According to an estimate of Eu²⁺'s light (r²SCAN+U ΔSCF and a learned potential's force constants, scaled to measurement), CsBaBr3 (Pnma) has an estimated energy of Eu²⁺'s 5d-4f emission of 2.88 eV.
According to PBE, L12 TiNi3 (Pm-3m) has a net magnetic moment of 0.00 μB per atom.
At the PBEsol level, −1%-strained AlGa2InSb4 shows an energy above the binaries of 12.7 meV per atom.
At the r²SCAN, against HSE06's band edges level, a H interstitial in Cu3NbTe2S2 (Cmm2) shows a defect's donor level, below the conduction-band bottom of 0.90 eV, a defect's acceptor level, above the valence-band top of 1.03 eV, a defect's deepest level, from the nearer band edge of 0.80 eV and a formation energy of interstitial H⁺ at the valence-band top, from H2 gas of 1.20 eV.
At the r²SCAN+rVV10 level, Cs2Pt4AuP2 (Cmmm) shows a formation energy of -0.49 eV per atom.
According to r²SCAN+rVV10, Li8HgCd3Cl16(001) surface (C2/m) has an ionization potential of 7.89 eV.
According to r²SCAN, V2CrB6 (P6/mmm) has a volume of 7.8 Å³ per atom.
According to r²SCAN+U, scaled to measurement, BaCa(NO3)4 (I-4) has an energy of Mn²⁺'s emission from r2SCAN+U of 2.09 eV.
According to r²SCAN, SrPr3Ni4 (P21/m) has a density of 6.65 g/cm³, an energy above competing phases of 55 meV/atom and a states at Fermi level of 0.76 per eV per atom.
At the r²SCAN level, Y2MgNiCd (Cmcm) shows a computed band gap of 0.00 eV.
According to PBE, AuBe2(111) surface (Fd-3m) has a surface energy of 1.47 J/m².
According to r²SCAN, Ag2BaO4 (I41/amd) has a density of 5.74 g/cm³ and a cohesive energy of 3.73 eV/atom.
According to r²SCAN, RbLaV2O7 (P63/mmc) has a density of 3.05 g/cm³, an energy above competing phases of 58 meV/atom and a cohesive energy of 5.97 eV/atom.
At the r²SCAN level, L21 Ni2ZrGa shows a volume of 13.9 Å³ per atom. As measured, Ni2ZrGa (Fm-3m) has a volume of 14.21 Å³/atom (diffraction).
At the HSE06 level, Cu3SBr (Fmm2) shows a computed least direct gap of 1.72 eV.
At the r²SCAN level, A15 Mo3Ge shows a formation energy of -0.15 eV per atom. Measurements on it find a formation enthalpy of -21 kJ/mol.